paraelectric KH2PO4: theory against experiment

Electronic dielectric constant: calculated: r2SCAN 2.29; r²SCAN shifted to the HSE06 gap 2.32 | expt.: 2.28 (single crystal, at 500 nm, in the basal plane, square of index near 500 nm, not long-wavelength limit)
Density: calculated: r2SCAN 2.38 g/cm³ | expt.: 2.338 g/cm³ (tetragonal, single crystal)
Volume: calculated: r2SCAN 11.86 Å³/atom | expt.: 12.02 Å³/atom (diffraction)